First-principles data

formula & symmetry & case & functional & result & experiment \\
\hline
In2O3 & P3121 & -1% biaxial strain in the (11-20) plane & r2SCAN meta-GGA & lattice constant a 5.337 Å; lattice constant c 7.316 Å; density 7.590 g/cm³; mean distance to the nearest neighbour 2.137 Å; shortest distance from O to its first shell of neighbours 2.113 Å; longest distance from O to its first shell of neighbours 2.237 Å & unstrained In2O3 (cubic bixbyite, Ia-3): density 7.17 g/cm³ (298 K) \\
NaLaHf$_{2}$O$_{6}$ & P4/mmm, No. 123 & at 3 GPa & DFT (PBE) & lattice constant a 4.058 Å; lattice constant c 8.249 Å; density 7.518 g/cm³; mean distance to the nearest neighbour 2.196 Å; shortest distance from Hf to its first shell of neighbours 2.025 Å; longest distance from Hf to its first shell of neighbours 2.099 Å & - \\
Ba$_{2}$BiNbO$_{6}$ & P4/mmm, No. 123 & at 1.5 GPa & DFT (PBE) & lattice constant a 4.311 Å; lattice constant c 8.610 Å; density 6.978 g/cm³; mean distance to the nearest neighbour 2.261 Å; shortest distance from Nb to its first shell of neighbours 1.925 Å; longest distance from Nb to its first shell of neighbours 2.156 Å & - \\
ReMn$_{5}$Pt$_{2}$ & Amm2, No. 38 & -1.6% uniaxial strain along [001] & DFT (PBEsol) & lattice constant a 4.087 Å; lattice constant b 5.300 Å; lattice constant c 8.854 Å; density 14.74 g/cm³; mean distance to the nearest neighbour 2.420 Å; shortest distance from Pt to its first shell of neighbours 2.509 Å & - \\
CaF2-type CoSi$_{2}$ & - & at 4 GPa & r2SCAN meta-GGA & lattice constant a 5.280 Å; density 5.195 g/cm³; mean distance to the nearest neighbour 2.286 Å; shortest distance from Co to its first shell of neighbours 2.286 Å; longest distance from Co to its first shell of neighbours 2.286 Å; change in volume -1.900 % & CoSi2 (cubic, Fm-3m) at ambient pressure: a = 5.364 Å, density 4.95 g/cm³ \\
VSSe & P3m1, No. 156 & - & PBE+D3(BJ) & lattice constant a 3.211 Å; lattice constant c 23.91 Å; density 5.039 g/cm³; mean distance to the nearest neighbour 2.396 Å; shortest distance from S to its first shell of neighbours 2.329 Å; longest distance from S to its first shell of neighbours 2.360 Å & - \\
Sr$_{2}$CdAlBi$_{4}$ & I-4m2, No. 119 & -4.5% biaxial strain in the (001) plane & DFT (PBE) & lattice constant a 4.583 Å; lattice constant c 23.41 Å; density 7.772 g/cm³; mean distance to the nearest neighbour 3.163 Å; shortest distance from Bi to its first shell of neighbours 2.981 Å; longest distance from Bi to its first shell of neighbours 3.450 Å & - \\
Na$_{3}$ScF$_{6}$ & P2$_{1}$/c, No. 14 & -2% biaxial strain in the (001) plane & DFT (PBEsol) & lattice constant a 5.461 Å; lattice constant b 5.696 Å; lattice constant c 9.856 Å; density 2.951 g/cm³; mean distance to the nearest neighbour 2.078 Å; shortest distance from Sc to its first shell of neighbours 1.997 Å & Na3ScF6 (P21/c): a = 5.595 Å (single crystal, single-crystal X-ray diffraction, on the paper's own axes); unstrained Na3ScF6 (β, P21/c): density 2.87 g/cm³ (X-ray density, X-ray diffraction) \\
NbWS$_{2}$Se$_{2}$ & P-6m2, No. 187 & at 1 GPa & PBE+D3(BJ) & lattice constant a 3.262 Å; lattice constant c 12.25 Å; density 7.341 g/cm³; mean distance to the nearest neighbour 2.495 Å; shortest distance from S to its first shell of neighbours 2.430 Å; longest distance from S to its first shell of neighbours 2.430 Å & - \\
PbV$_{2}$SnO$_{6}$ & Fm-3m, No. 225 & - & DFT (PBEsol) & lattice constant a 7.687 Å; density 7.659 g/cm³; mean distance to the nearest neighbour 2.081 Å & - \\
Bi$_{2}$Te$_{2}$S & R-3m, No. 166 & - & PBE+D3(BJ) & lattice constant a 4.247 Å; lattice constant c 29.39 Å; density 7.652 g/cm³; mean distance to the nearest neighbour 3.010 Å & a = 4.238, c = 29.589 Å (tetradymite), density 7.4 g/cm³ (tetradymite, specific gravity of mineral) \\
Fe$_{3}$Si & Pm-3m, No. 221 & - & DFT (PBEsol) & lattice constant a 3.539 Å; density 7.330 g/cm³; mean distance to the nearest neighbour 2.502 Å & Fe3Si (Fm-3m): density 7.24 g/cm³ (X-ray) \\